First-principles data

tellurium-I, -1% biaxial strain in the (0001) plane by GW (G0W0@PBE) → theoretical band gap 0.38 eV [measured: unstrained Te (P3121): band gap 0.33 eV]
KSnPBr₂ (space group No. 187) by DFT (r2SCAN) → lowest optical phonon at the zone centre (negative if imaginary) -214.1 cm⁻¹
MgFBr (space group No. 194), +2.4% uniaxial strain along [1-100], other dimensions held by DFT (r2SCAN) → hole mass (harmonic mean over directions) 1.694 m_e, energy relative to the unstrained cell 1.321 meV/atom, uniaxial stress, positive in tension 0.987 GPa
Hg2SeTe (space group R-3m) by DFT-PBEsol → volume 25.1 Å³ per atom
1T-PtS2 (space group P-3m1) by GFN1-xTB (tight binding) (remark: doubtful: it relaxed to a cell whose proportions differ from the given one's by over 8%) → volume 16.1 Å³ per atom [measured: volume 18.26 Å³/atom (diffraction)]
MnNiAlSn (space group F-43m) by MS2 (remark: doubtful: it includes the strain energy of another functional's geometry) → formation energy 0.07 eV per atom
Mg3Cu2O5 (space group I4/mmm) by SevenNet-l3i5 (machine-learned potential) → formation energy -1.80 eV per atom
BaMn4O8 (space group R-3m), on the lattice of CaMn4O8 by DFT-PBEsol → density of states within about 0.4 eV of the Fermi level 0.399 states/eV per atom, spin polarisation near the Fermi level -99.66 %, largest spin moment on one atom 2.414 μB
orthorhombic CaTiO3 (space group Pnma) by revPBE → volume 11.6 Å³ per atom [measured: volume 11.18 Å³/atom (diffraction)]
TaMoS₂Se₂ (space group No. 187), -3% biaxial strain in the (0001) plane by PBE+D3(BJ) (remark: doubtful: the average over energy may be far from the value at the Fermi level itself, and can even change the other way) → density of states within about 0.2 eV of the Fermi level 0.594 states/eV per atom
In3AlGa2N6 (space group P31m), +3% uniaxial strain along [0001] by revPBE+D3(BJ) → mean electron effective mass 0.08 electron masses
In₂CTe (space group No. 160) by SevenNet-l3i5 (machine-learned potential) → volume 25.2 Å³ per atom